First-principles data

formula	space group	case	method	result	expt.
triclinic C4H4AlI3N2	P-1	at the lattice parameters of C4H4GaI3N2	HSEsol+SOC	calculated min. direct gap 3.015 eV	-
orthorhombic Ba2 Se3 Sr2 Te1	Pmmm	-1% (001) biaxial strain	sX-LDA	calculated min. direct gap 2.139 eV	-
α-PbO2-type SnO2	Pbcn	-2.4% uniaxial strain along [001]	HSE06 hybrid DFT	calculated min. direct gap 3.285 eV; median of the energy distribution of optical transitions 11.29 eV; strain energy 5.423 meV per atom; uniaxial stress (tension positive) -5.913 GPa	SnO2 (Pbcn): band gap = 3.74 eV (film, optical transmission)
tetragonal Cr2 Mg1 O8 Sr1	I-4m2	-	CAM-B3LYP+SOC	calculated min. direct gap 6.994 eV	-
monoclinic O8 Sn1 Ti3	P2	+0.75% uniaxial deformation along [100]	r2SCANh	calculated min. direct gap 3.864 eV	-
orthorhombic C12H4N4S3	Pna2_1	-	DD-r2SCANH	calculated min. direct gap 2.677 eV	-
orthorhombic Cd3 Hg1 S4	Pmm2	-	AM05	calculated min. direct gap 0.620 eV	-
C12H24N2S2	P-1	at 1.5 GPa	DFT-LDA	calculated min. direct gap 1.923 eV	-
rhombohedral O6 Sc1 Y3	R-3	under an applied pressure of 4 GPa	DD-RSH-CAM	calculated min. direct gap 7.608 eV	-
Al2PAs	Pmn21	+2.4% uniaxial strain along [010]	OFR2	calculated min. direct gap 1.813 eV	-
trigonal Cu2 Ge1 S4 Sr1	P3_221	+4.5% [11-20] uniaxial strain, lateral dimensions fixed	r2SCAN meta-GGA	calculated min. direct gap 1.295 eV	-
orthorhombic CaZrO3	Pnma	-1.6% uniaxial deformation along [010]	CAM-B3LYP	calculated min. direct gap 8.833 eV; median of the energy distribution of optical transitions 13.74 eV	-